First-principles data

According to LDA, PNO2H6 in C2/m has a mean atomic volume of 7.6 Å3/atom. In the lab, PNO2H6 (Cmme) shows a volume of 8.55 Å³/atom (173 K, diffraction). At the PBEsol+D3 level, AgZn2I5 in P1 (at 3 gigapascals) shows a mean atomic volume of 28.7 Å3/atom. According to PBEsol, Cd3BeSe4 in R3m has a mean atomic volume of 25.2 Å3/atom. At the PBEsol level, K2CdSnBi2 in P3m1 shows a mean atomic volume of 39.4 Å3/atom. According to r2SCAN+rVV10, MgGa2GeN4 in I-42m has a mean atomic volume of 11.5 Å3/atom. At the SevenNet-l3i5 (machine-learned potential) level, SrAgGa2Sn in Imm2 shows a mean atomic volume of 24.0 Å3/atom. According to PET-MAD-S 1.6 (machine-learned potential), AgTl2GaF6 in P-3m1 has a mean atomic volume of 18.2 Å3/atom. At the MACE-MPA-0 (machine-learned potential) level, MgAg2SnTe4 in I-4 (uniaxial strain ε = +1.2% along [100]) shows a mean atomic volume of 34.7 Å3/atom. At the rVV10 level, 1T-NbTe2 in P-3m1 (at 0.5 GPa) shows a mean atomic volume of 27.6 Å3/atom. Experiment gives NbTe2 (C2/m) at ambient pressure a volume of 26.20 Å³/atom (diffraction). At the HSE06 level, BaSrAuGa in R3m shows a mean atomic volume of 38.8 Å3/atom. At the PET-OMAD-S (machine-learned potential) level, Ca2BiI in R-3m shows a mean atomic volume of 34.3 Å3/atom. At the HSE06 level, TaMo in Fd-3m shows a mean atomic volume of 16.5 Å3/atom. According to PET-OMAD-S (machine-learned potential), Zn4OTe3 in P-43m (biaxially strained by +1.5% in the (001) plane) has a mean atomic volume of 23.3 Å3/atom. At the optB88-vdW level, Pb3Hg2SeTe4 in R-3m shows a mean atomic volume of 31.5 Å3/atom. According to PET-OMat-S (machine-learned potential), Ti2Ag2NiCuZn2 in P-4m2 has a mean atomic volume of 14.9 Å3/atom. According to r2SCAN+rVV10, LaNiGe2 in R-3m has a mean atomic volume of 19.3 Å3/atom. At the PBEsol level, PbSb2O6-type CaSb2O6 shows a mean atomic volume of 13.5 Å3/atom. In the lab, it shows a volume of 13.27 Å³/atom (294 K, diffraction). At the LDA level, RhSn2 in I4/mcm shows a mean atomic volume of 18.9 Å3/atom. In the lab, RhSn2 (I4/mcm) shows a volume of 19.25 Å³/atom (diffraction). According to LDA, CsClF6 in R-3 (biaxially strained by +0.8% in the (0001) plane) has a mean atomic volume of 15.6 Å3/atom. At the PET-OMAD-S+D3(BJ) (machine-learned potential) level, BeMg2Zn2Te5 in R3m (uniaxial strain ε = -1.2% along [1-100]) shows a mean atomic volume of 27.6 Å3/atom. According to r2SCAN, Mo5Pt in Cmmm has a mean atomic volume of 15.6 Å3/atom. According to r2SCAN+D3(BJ), MgPb2I6 in C2/m (uniaxial strain ε = +3% along [010]) has a mean atomic volume of 41.1 Å3/atom. According to HISS+SOC, Sc3PdGa5 in P-62m has a mean atomic volume of 17.3 Å3/atom. According to MACE-MPA-0 (machine-learned potential), Ru5Ag3 in Amm2 has a mean atomic volume of 15.3 Å3/atom. At the r2SCAN level, CrAuSe4 in P2/m shows a mean atomic volume of 22.7 Å3/atom. At the PBEsol level, CaAl2Te4 in I422 shows a mean atomic volume of 30.3 Å3/atom. According to PET-OMAD-S (machine-learned potential), YCu2Pb in Fm-3m has a mean atomic volume of 18.4 Å3/atom. According to r2SCAN, ordered Mo0.75W0.25O3 in Cm (at 4 gigapascals) has a mean atomic volume of 13.7 Å3/atom. According to MACE-MPA-0 (machine-learned potential), Sc3CuNi2 in P4/mmm has a mean atomic volume of 16.4 Å3/atom. At the PBEsol level, Al4BNAs4 in R3m shows a mean atomic volume of 18.2 Å3/atom. According to HSE06, Zr2AuAg in Pmmm (remark: doubtful: it relaxed to a cell whose proportions differ from the given one's by over 8%) has a mean atomic volume of 19.7 Å3/atom. According to optPBE-vdW, SiO2 in P2_1/c (biaxially strained by -0.8% in the (001) plane) has a mean atomic volume of 14.0 Å3/atom. Experimentally, unstrained SiO2 (P3221) has a volume of 12.56 Å³/atom (298 K, diffraction).